[HSE06] MgCs2Se2 (Ibam, no. 72): calculated smallest direct band-gap energy E_g,dir = 3.62 eV, calculated E_g (with SOC) = 3.32 eV
[r2SCAN] RhScPm2O6 (P21/c, no. 14) (remark: 4f levels left out): calculated smallest direct band-gap energy E_g,dir = 2.17 eV
[HSE06] AlNaSe2 (C2/c, no. 15): calculated smallest direct band-gap energy E_g,dir = 3.35 eV, calculated E_g (with SOC) = 3.35 eV
[HSE06] Be8BaAs6 (R-3, no. 148): calculated smallest direct band-gap energy E_g,dir = 1.52 eV, calculated E_g (with SOC) = 0.74 eV, calculated direct gap E_g,dir with spin-orbit coupling included = 1.51 eV
[HSE06] ZrMnCs2S4 (Fddd, no. 70): calculated smallest direct band-gap energy E_g,dir = 3.25 eV
[HSE06] MnSr2O3F (P4/nmm, no. 129): calculated smallest direct band-gap energy E_g,dir = 2.95 eV
[HSE06] Rb6GeBr8 (R-3, no. 148): calculated smallest direct band-gap energy E_g,dir = 4.61 eV, calculated E_g (with SOC) = 4.47 eV
[HSE06] Na2AlCO7P (P21/m, no. 11): calculated smallest direct band-gap energy E_g,dir = 7.13 eV, calculated E_g (with SOC) = 7.11 eV
[HSE06] KSn2P3O12 (R-3, no. 148): calculated smallest direct band-gap energy E_g,dir = 5.82 eV, calculated E_g (with SOC) = 5.80 eV, calculated direct gap E_g,dir with spin-orbit coupling included = 5.82 eV
[HSE06] Sn2NaSbCl8 (P2/m, no. 10): calculated smallest direct band-gap energy E_g,dir = 3.08 eV, calculated E_g (with SOC) = 2.46 eV, calculated direct gap E_g,dir with spin-orbit coupling included = 2.94 eV
[HSE06] GdInTe2 (R-3m): calculated smallest direct band-gap energy E_g,dir = 0.21 eV
[HSE06] C12H18N4NiO3 (P-1, no. 2): calculated smallest direct band-gap energy E_g,dir = 3.23 eV, calculated E_g (with SOC) = 3.22 eV
[HSE06] A-type Pr2O3 (remark: 4f levels left out): calculated smallest direct band-gap energy E_g,dir = 5.54 eV
[HSE06] VTlTeO6 (P312, no. 149): calculated smallest direct band-gap energy E_g,dir = 1.26 eV, calculated E_g (with SOC) = 1.25 eV, calculated direct gap E_g,dir with spin-orbit coupling included = 1.25 eV
[HSE06] NaPb2LaSe4 (P2/m): calculated smallest direct band-gap energy E_g,dir = 1.91 eV, calculated E_g (with SOC) = 1.46 eV, calculated direct gap E_g,dir with spin-orbit coupling included = 1.46 eV
[r2SCAN] Ca2AuP (P21/m): calculated smallest direct band-gap energy E_g,dir = 1.13 eV, calculated E_g (with SOC) = 0.76 eV
[HSE06] Sr2CoCmO6 (P-1, no. 2): calculated smallest direct band-gap energy E_g,dir = 1.35 eV
[HSE06] MnTlKCl4 (P21/m, no. 11): calculated smallest direct band-gap energy E_g,dir = 5.12 eV, calculated E_g (with SOC) = 4.81 eV
[HSE06] Hf2MoO12P2 (Pbcn, no. 60): calculated smallest direct band-gap energy E_g,dir = 4.79 eV, calculated E_g (with SOC) = 4.79 eV, calculated direct gap E_g,dir with spin-orbit coupling included = 4.79 eV
[HSE06] Au2CeRb2Se4 (C2/m, no. 12): calculated smallest direct band-gap energy E_g,dir = 1.08 eV, calculated E_g (with SOC) = 0.79 eV, calculated direct gap E_g,dir with spin-orbit coupling included = 0.97 eV
[HSE06] Ba2GeSb2 (C2/m, no. 12): calculated smallest direct band-gap energy E_g,dir = 0.36 eV, calculated E_g (with SOC) = 0.18 eV, calculated direct gap E_g,dir with spin-orbit coupling included = 0.26 eV
[HSE06] PbTe (P63/mmc): calculated smallest direct band-gap energy E_g,dir = 1.52 eV, calculated E_g (with SOC) = 0.40 eV, calculated direct gap E_g,dir with spin-orbit coupling included = 0.40 eV; vs measured: PbTe (rock salt, Fm-3m): band gap 0.19 eV (4 K, earlier experiment); PbTe (rocksalt, Fm-3m): smallest direct gap 0.32 eV (300 K)
[HSE06] FrNdCdSe3 (Cmcm) (remark: 4f levels left out): calculated smallest direct band-gap energy E_g,dir = 2.87 eV, calculated E_g (with SOC) = 2.74 eV, calculated direct gap E_g,dir with spin-orbit coupling included = 2.74 eV
[HSE06] Na2FeU2(C2O4)6·4H2O (P-1, no. 2): calculated smallest direct band-gap energy E_g,dir = 2.74 eV
[HSE06] SnKCsF4 (I4mm, no. 107): calculated smallest direct band-gap energy E_g,dir = 4.94 eV, calculated E_g (with SOC) = 4.65 eV, calculated direct gap E_g,dir with spin-orbit coupling included = 4.88 eV
[HSE06] AlTlF4 (C2/c, no. 15): calculated smallest direct band-gap energy E_g,dir = 5.60 eV, calculated E_g (with SOC) = 5.27 eV, calculated direct gap E_g,dir with spin-orbit coupling included = 5.37 eV
[r2SCAN+rVV10] Tl4PaSe4 (C2/m): calculated smallest direct band-gap energy E_g,dir = 0.54 eV, calculated E_g (with SOC) = 0.27 eV
[HSE06] C6H2K2N2O4 (Pnma, no. 62): calculated smallest direct band-gap energy E_g,dir = 3.83 eV, calculated E_g (with SOC) = 3.83 eV
[GW (G0W0@r2SCAN)] Sn2TiO4 (P42/mbc, no. 135): calculated smallest direct band-gap energy E_g,dir = 2.50 eV, quasi-particle pole strength at the valence band top = 0.76, QP renormalization factor Z_CBM = 0.71, calculated E_g (with SOC) = 2.46 eV, calculated direct gap E_g,dir with spin-orbit coupling included = 2.49 eV; vs measured: band gap 1.5 eV (powder, surface photovoltage spectroscopy), optical gap 1.5 eV (roughly, the onset of the photovoltage, at an unstated temperature, by surface photovoltage spectroscopy, on a powder)
[HSE06] InCoSr3O6 (R-3c, no. 167): calculated smallest direct band-gap energy E_g,dir = 4.50 eV, calculated E_g (with SOC) = 4.34 eV
[r2SCAN] Zr2PuBa3O9 (P-3m1, no. 164): calculated smallest direct band-gap energy E_g,dir = 1.36 eV, calculated E_g (with SOC) = 1.37 eV
[HSE06] SnGd2I2 (P-3m1, no. 164): calculated smallest direct band-gap energy E_g,dir = 0.71 eV